Simulation summary

PBEsol+D3 gives CsGeAs in P3m1 an enthalpy of formation of -0.32 eV/atom. r2SCAN gives rhombohedral RuAg4 in R-3m (in the unit cell of RuPt4) (remark: doubtful) a magnetization M of 0.26 Bohr magnetons per atom. PET-OMat-S (machine-learned potential) gives orthorhombic CdHg2Se2Te in Imm2 a bulk modulus of 39 GPa. HISS predicts that Fe4TiSi3 in P4/mmm (remark: without LO-TO splitting) has a highest Γ-point phonon frequency of 536 1/cm. LDA gives tetragonal Zr2TiCu in P4/mmm a second-order elastic constant C13 of 112.2 GPa, a second-order elastic constant C33 of 161.6 GPa, a second-order elastic constant C44 of 70.02 GPa, a Hill-averaged Poisson ratio of 0.336, a longitudinal wave velocity of the polycrystalline aggregate of 5.201 km/s and an isotropic aggregate V_S of 2.586 km/s. LDA predicts that monoclinic Mg2BN2Br in C2/c (under 2 GPa pressure) has a calculated energy band gap of 3.34 eV. r2SCAN+rVV10 gives tetragonal Pd2Cu2InSn in I4mm ((110)-plane biaxial strain: +0.8%) a volume of 16.5 Å³ per atom. HSE06+D3(BJ) gives monoclinic NbOI2 in C2 a highest Γ-point phonon frequency of the simulation cell of 507.6 1/cm. PET-OMat-S (machine-learned potential) gives Ta2Ru2CN in Pm a volume of 12.5 Å³ per atom. r2SCAN predicts that monoclinic Al3Ga2NPAs3 in Cm has a hole eff. mass (directional harmonic avg.) of 0.402 m0, a highest Γ-point phonon frequency of the simulation cell of 652.0 1/cm and an enthalpy of mixing ΔH_mix from the Cm end members Ga5NPAs3 and Al5NPAs3 of 44.24 meV/atom. r2SCAN predicts that rhombohedral K4HgSb2 in R-3m (remark: doubtful) has a hole eff. mass (directional harmonic avg.) of 1.586 m0. CHGNet 0.3.0 (machine-learned potential) predicts that Cu3Au-type Mn3Ge (+2.4% [001] uniaxial strain) has a volume of 12.2 Å³ per atom. DD-PBE0 predicts that monoclinic ZrTiO4 in C2 ((001)-plane biaxial strain: -3%) has a calculated E_g^dir of 4.510 eV. Experimentally, unstrained ZrTiO4 (alloy, Pbcn) has a band gap of 3.65 eV (diffuse reflectance at room temperature). r2SCAN gives tetragonal MgYScPt2 in I-4m2 ((001)-plane biaxial strain: +1.5%) a calculated energy band gap of 0.00 eV. HSE06 predicts that TiSi2C3 in P3m1 has a volume of 11.2 Å³ per atom. PBEsol gives rhombohedral Ni3C (-1% [11-20] uniaxial strain) a lowest zone-centre optic mode frequency (negative when imaginary) of 136.0 1/cm. r2SCAN gives W2Co3Cu in R-3m (on the lattice of Nb2Co3Cu) (remark: doubtful: the cells may be in different spin or electronic states, so their differences needn't come from the stated change; without LO-TO splitting) a highest Γ-point phonon frequency of 412 1/cm. r2SCAN predicts that monoclinic MgPbCdCuTe4 in P2/m has a lowest zone-centre optic mode frequency (negative when imaginary) of -78.82 1/cm. MACE-MPA-0 (machine-learned potential) gives trigonal KCaBiI6 in P312 (under biaxial strain of +1.6% in the (0001) plane, other dimensions fixed) an elastic strain energy of 1.970 meV/atom and an average in-plane normal stress (+ tensile, − compressive) of 0.387 GPa. LDA gives Ni2Ge in P63/mmc (-0.5% biaxial strain in the (11-20) plane) a near-Fermi-level density of states (DOS, window half-width ≈ 0.2 eV) of 0.603 states/eV per atom. revM06 gives SnGe5S2Te4 in Cm a calculated energy band gap of 1.88 eV. HSE06 gives tetragonal ScAsO4 in I41/a a lowest zone-centre optic mode frequency (negative when imaginary) of 184.4 1/cm. OFR2 gives tetragonal BaLuIn2 in P4/mmm (remark: doubtful: it includes the strain energy of another functional's geometry) an enthalpy of formation of -0.47 eV/atom. HSE06 predicts that Cs2KMoBrF5 in I4mm has a magnetization M of 0.30 Bohr magnetons per atom.